NiRuNbSi2 (space group I-4m2), on the lattice of ZrRuNiSi2 by DFT (PBE) => mean NN distance 2.456 Å, mean Nb-site bond distance (CN = 16) 3.050 Å
PbAu4SiSb4 (space group Amm2) by r²SCAN+rVV10 (remark: doubtful: it includes the strain energy of another functional's geometry) => enthalpy of formation 0.2 eV atom⁻¹
WReSeTe3 (space group P3m1) by r²SCAN+rVV10 (remark: doubtful: it includes the strain energy of another functional's geometry) => enthalpy of formation 0.0 eV atom⁻¹
Lu4Ti3O12 (space group R-3), -1% biaxial strain in the (0001) plane by optB88-vdW => effective mass of electrons 1.47 m₀
ordered Ge1.5Si1.5N4 (space group R-3m) by DFT (PBE) => calculated smallest direct gap 2.824 eV
Ti2ZrHfSi4 (space group Pmmm) by vdW-DF (remark: doubtful: it includes the strain energy of another functional's geometry) => enthalpy of formation -0.4 eV atom⁻¹
Al2Ag2SeS3 (space group C2), -3% biaxial strain in the (001) plane by DFT-LDA => calculated bandgap energy 1.6 eV
Sn2GePb (space group Pmm2), +3.6% shear strain between [010] and [001] by PET-OMAD-S (machine-learned potential) => strain energy E_s 2.813 meV atom⁻¹, stress in shear 0.758 GPa
SnGe2O6 (space group C2), -2.4% biaxial strain in the (001) plane by DFT (r2SCAN) (remark: doubtful) => hole effective mass (harmonic mean over directions) 6.375 m₀
CdMg3Ge2Si2N8 (space group P1) by DFT (PBEsol) => volume per atom 12 Å³ per atom
BiPtLa (space group F-43m), on the lattice of DyPtBi by MACE-MPA-0 (machine-learned potential) => isotropic aggregate V_P 3.940 km/s, speed of sound (shear waves, polycrystal) 1.755 km/s, Debye temperature derived from elastic moduli 200.9 K
VNbTi2Si4 (space group Pmmm), -3% biaxial strain in the (001) plane by PBE+SOC => density of states within about 0.2 eV of the Fermi energy 0.606 states/eV per atom
AlNiY3S7 (space group P63) by DFT (PBE) (remark: not the ground state) => length of lattice vector a 9.570 Å, mass per unit volume 3.946 g/cm^3, mean NN distance 2.430 Å
Zr3TiO8 (space group R-3m) by WC => calculated bandgap energy 2.0 eV
ZnTe (space group P6222) by DFT (PBEsol) => bulk modulus B 55 GPa [experimental value: ZnTe (F-43m): bulk modulus = 51 GPa]
ordered Ge0.75Si0.25O2 (space group P2), +1% biaxial strain in the (001) plane by DFT (PBE) (remark: doubtful) => hole effective mass (harmonic mean over directions) 0.927 m₀